DFT results

crystal	symmetry	system	theory	remark	volume [Å3/atom]	experiment
Cd2SnPbPAs3	P1	-	r²SCAN-L	-	28.8	-
Zr2RuCo3	R-3m, no. 166	-	HSE06 hybrid DFT	doubtful: the cells may be in different spin or electronic states, so their differences needn't come from the stated change	14.0	-
TiS3	Cmcm	+1.5% biaxial strain in the (010) plane	r²SCAN+rVV10	-	19.3	unstrained TiS3 (P21/m): volume = 18.12 Å³/atom (293 K, diffraction)
Ta4Cu	Fmmm, no. 69	-	DFT (PBEsol)	-	16.5	-
SnSi7	Pmm2	at 1.5 GPa	r2SCAN meta-GGA	-	21.3	-
Sc4IrAg3	P4/mmm, no. 123	-	r2SCAN meta-GGA	-	19.1	-
TiSnPtSe6	P3m1, no. 156	-	HSE06+D3(BJ)	-	21.7	-
GaBrI2	P-1, no. 2	at 8 GPa	DFT-LDA	-	26.1	-